{"compound": "monoclinic ordered Sr0.5Ca0.5O2", "space_group": "C2/m", "system": "(010) slab, 4.7 Å film", "method": "r²SCAN+D4", "calculated band gap [eV]": 3.03}
{"compound": "hexagonal SrZn2", "space_group": "P6/mmm", "system": "(11-20) slab, 11.1 Å film", "method": "HSE06 hybrid DFT", "remark": "doubtful: it includes the strain energy of another functional's geometry", "surface energy [J/m²]": 0.75}
{"compound": "Ta2NbSe6H3", "space_group": "Cm", "method": "PET-MAD-S 1.6+D3(BJ) (machine-learned potential)", "shear modulus (Hill average) [GPa]": 30.11, "Young's modulus (Hill average) [GPa]": 75.50, "highest zone-centre vibration of the computed cell [cm⁻¹]": 1342, "energy of mixing from TaSe2H and NbSe2H in the R3m structure [meV/atom]": 1.852, "Poisson's ratio (Hill average)": 0.254}
{"compound": "CsLiPbSe2", "space_group": "C2/m", "system": "(001) surface, 9.8 Å film", "method": "DFT (PBEsol)", "electron affinity [eV]": 2.32}
{"compound": "YbPt3", "space_group": "Pm-3m", "method": "r2SCAN meta-GGA", "remark": "doubtful", "lattice constant a [Å]": 4.071, "mean distance to the nearest neighbour [Å]": 2.878, "mean distance from Pt to its 12 nearest neighbours [Å]": 2.878, "experiment": "a = 4.035 Å (X-ray powder diffraction)"}
{"compound": "La4Ni4Ge2AsP", "space_group": "Imm2", "method": "DFT (PBEsol)", "energy of formation [eV per atom]": -0.94}
{"compound": "monoclinic WMo2S4Te2", "space_group": "Cm", "method": "r²SCAN+rVV10", "hole mass (harmonic mean over directions) [m_e]": 1.040}
{"compound": "TiTaO4", "space_group": "P2/c", "system": "(001) surface, 5.0 Å film", "method": "optB88-vdW", "net moment [μB per atom]": 0.09}
{"compound": "monoclinic ZrTi2TaN4", "space_group": "P2/m", "system": "N-site F (next to 2 Ta, 3 Ti and 1 Zr), 1 in 16", "method": "HSE06 hybrid DFT", "substitution energy [eV]": -0.26}
{"compound": "orthorhombic Cu2ZnSiSe4", "space_group": "Pmn2_1", "system": "Si-site Ni, 1 in 4", "method": "BEEF-vdW", "calculated widest gap near the Fermi level [eV]": 0.423, "calculated gap between filled and empty levels [eV]": 0.000, "experiment": "undoped Cu2ZnSiSe4 (wurtz-stannite, Pmn21): band gap 2.2 eV (300 K, indirect)"}
{"compound": "RbAu2PSe4", "space_group": "I222", "method": "PET-OMAD-S (machine-learned potential)", "remark": "without LO-TO splitting", "top optical phonon [cm⁻¹]": 405}
{"compound": "Zn3SSeTe", "space_group": "Imm2", "system": "(100) surface, 4.0 Å film", "method": "DFT (PBEsol)", "ionization potential [eV]": 5.21}
{"compound": "trigonal Pt2Al3", "space_group": "P-3m1", "system": "Pt-site Zr, 1 in 18", "method": "DFT (PBEsol)", "substitution energy [eV]": 4.38}
{"compound": "orthorhombic LaGaOSe2", "space_group": "Pca2_1", "system": "neutral interstitial Li, 40-atom cell, from the pure elements", "method": "HSE06 hybrid DFT", "remark": "doubtful: it includes the strain energy of another functional's geometry", "defect formation energy [eV]": -0.10}
{"compound": "HfCrRuAl", "space_group": "F-43m", "system": "neutral Ru vacancy, 32-atom cell", "method": "DFT (PBEsol)", "remark": "doubtful: the moment doesn't fit the electron count, so bands are partly filled on this k-mesh", "net spin moment of the cell [μB]": 25.78, "largest spin moment on one atom [μB]": 2.993}
{"compound": "tetragonal ordered Mg0.4Zn0.6Se", "space_group": "I-4m2", "method": "WC", "remark": "doubtful: it includes the strain energy of another functional's geometry", "energy of formation [eV per atom]": -0.86}
{"compound": "Mn3Ge", "space_group": "P63/mmc", "system": "Ga substituting for Ge, 16.7% Ga", "method": "DFT (PBEsol)", "lattice constant a [Å]": 5.083, "lattice constant c [Å]": 4.102, "mean distance from the doped site to its 12 nearest neighbours [Å]": 2.549, "change in volume per atom [%]": -0.242}
{"compound": "orthorhombic SrAuP", "space_group": "Pmmm", "system": "P-site Te, 25% Te", "method": "DFT-LDA", "density of states within about 0.4 eV of the Fermi level [states/eV per atom]": 0.328}
{"compound": "tetragonal ScTi4In5", "space_group": "P4/mmm", "method": "r2SCAN meta-GGA", "remark": "doubtful", "density of states within about 0.2 eV of the Fermi level [states/eV per atom]": 0.688, "spin polarisation near the Fermi level [%]": -11.00, "largest spin moment on one atom [μB]": 0.523}
{"compound": "monoclinic Cu3Sc2InO6", "space_group": "C2/m", "method": "DFT (PBEsol)", "mean electronic relative permittivity": 5.875, "long-wavelength refractive index (mean over directions)": 2.424}
{"compound": "monoclinic Cu2SO5", "space_group": "C2/m", "system": "O-site F (site 3 of 4), 1 in 20", "method": "SevenNet-l3i5 (machine-learned potential)", "substitution energy [eV]": -0.63}
{"compound": "CsPbInCl6", "space_group": "P312", "method": "r2SCAN meta-GGA", "energy of formation [eV per atom]": -1.61}
{"compound": "hexagonal Co7P4", "space_group": "P-6m2", "system": "neutral vacant Co site (12-fold site), 33-atom cell, Co-rich", "method": "HSE06 hybrid DFT", "remark": "doubtful: it includes the strain energy of another functional's geometry", "defect formation energy [eV]": 0.31}
{"compound": "hexagonal Hg2NBr", "method": "r²SCAN+D3(BJ)", "calculated widest gap near the Fermi level [eV]": 1.333, "calculated gap between filled and empty levels [eV]": 1.333}